| Formula | Space group | Case | measured | Functional | Remark | Result |
|---|---|---|---|---|---|---|
| Hf2ZrS4Se2 | - | substitutional vanadium impurity at the Zr site in a sheet, substituted fraction x = 1/4 | - | r²SCAN | - | a-axis lattice constant 6.363 Å; lattice constant b 11.03 Å; vertical distance between the top and bottom atoms 3.224 Å; mean distance between the dopant and its 6 nearest neighbours 2.473 Å; areal strain based on area per atom -1.486 % |
| (100)-oriented ZrTiSb2 surface | P21 | d_slab = 11.0 Å | - | r²SCAN | - | DOS within ~0.2 eV of EF 0.593 states/eV per atom |
| Hf2V3Fe | R-3m | substitutional Zr impurity at the Hf site, substituted fraction x = 1/8 | - | GGA-PBEsol | - | DOS within ~0.4 eV of EF 1.034 states/eV per atom |
| RuIr2Co | I4/mmm | (100) surface, 3.7 Å film | - | BLYP | - | vacuum work function 4.66 eV |
| (100)-oriented SrRh2Al2 surface | P4/nmm | d_slab = 8.6 Å | - | r²SCAN | - | DOS within ~0.2 eV of EF 0.488 states/eV per atom |
| Ca2NBr (calcium nitride bromide) | R-3m | neutral Ca vacancy, 28-atom supercell | - | GGA-PBEsol | - | cell spin magnetic moment 2 Bohr magnetons; largest local spin magnetic moment μ_spin 0.357 Bohr magnetons |
| epsilon-indium monoselenide | - | two-dimensional (2D) nanosheet, N = 2 layers | InSe (layered, R3m): electron affinity 4.45 eV (few layers) | PBEsol+D3 | - | electron affinity 4.64 eV |
| Hf3NiSi3 | C2/m | Fe substituting for Ni, 1 in 6 | - | r²SCAN | - | DOS within ~0.4 eV of EF 0.426 states/eV per atom |
| Fe12Ga2SiGe | I4/mmm | - | - | GGA-PBEsol | - | magnetic moment 1.37 μB/atom |
| TaVMo8Si6 | C2 | neutral Si vacancy (next to 8 Mo, 1 Ta and 1 V), 32-atom cell, chemical potentials of the pure elements | - | r²SCAN | - | E_form 3.25 eV |
| Hf3SnSe6Te2 | Cm | two-dimensional (2D) nanosheet, 1 monolayer | - | HSE06+D3(BJ) | - | DOS within ~0.2 eV of EF 0.077 states/eV per atom |
| ZnCd3Hg6S2Te8 | Cm | - | - | PET-OMat-S (machine-learned potential) | - | Hill-averaged shear modulus GH 14.88 GPa; Hill-averaged Young's modulus 39.30 GPa; highest Gamma-point phonon wavenumber of the calculated cell 268.1 cm⁻¹; mixing energy relative to Cd2Hg3STe4 and Zn2Hg3STe4 in the R3m structure -10.83 meV atom⁻¹; Poisson's ratio (Voigt–Reuss–Hill average) 0.321; longitudinal acoustic velocity (polycrystalline average) 2.921 km s⁻¹ |
| Mg15Rh3CuHg2 | C2/m | - | - | SOGGA | - | ΔHf -0.16 eV atom⁻¹ |
| MnCoFe6Pd2Ni2 | Pm | - | - | OFR2 | - | DOS within ~0.4 eV of EF 0.974 states/eV per atom; electron spin polarization in an energy window around EF -32.56 %; largest local spin magnetic moment μ_spin 2.774 Bohr magnetons |
| RaIrPtSe5O | P1 | - | - | r²SCAN | doubtful: the cell and its end members may not have kept one structure | mixing energy relative to RaIrPtO6 and RaIrPtSe6 in the P312 structure -32.67 meV atom⁻¹ |
| Pd3AuP8 | R-3 | - | - | r²SCAN | - | DOS within ~0.4 eV of EF 0.352 states/eV per atom |
| Y3PdIn2Al3 | P31m | neutral Pd-on-Y antisite, 27-atom cell | - | GGA-PBEsol | - | DOS within ~0.4 eV of EF 0.441 states/eV per atom |
| (110)-oriented ScIrCoIn surface | F-43m | d_slab = 8.9 Å | - | vdW-DF | - | DOS within ~0.2 eV of EF 0.794 states/eV per atom |
| (010)-oriented SrNiF4 surface | Cmc21 | d_slab = 21.5 Å | - | HSE | not the ground state | mean nearest-neighbour distance 2.069 Å; film thickness measured between the outermost atomic centers 20.38 Å; shortest interatomic contact 1.957 Å |
| (10-10)-oriented Zr3Ir2AuAl3 surface | P-62m | d_slab = 18.9 Å | - | r2SCAN+SOC | - | DOS within ~0.2 eV of EF 0.430 states/eV per atom |
| Nb3W4Mo4 | - | slab model of the (100) surface, slab thickness of about 14 Å, indexed in the ordered cell, W atoms nearest the surface replaced with Ta | - | GGA-PBEsol | - | vacuum work function 3.95 eV |
| CeNiAlSi3 | Cmcm | - | - | GGA-PBEsol | - | ΔHf -0.55 eV atom⁻¹ |
| Ti4N | Cmmm | neutral native N interstitial, 30-atom host supercell, Ti-rich regime | - | MACE-MPA-0 (machine-learned potential) | - | E_form -0.03 eV |
| V2TiO5 | Cmcm | - | - | GGA-PBEsol | - | longitudinal acoustic velocity (polycrystalline average) 7.235 km s⁻¹; transverse elastic wave velocity in the polycrystal 3.226 km s⁻¹; elastic-constant Debye temperature TD 487.2 K |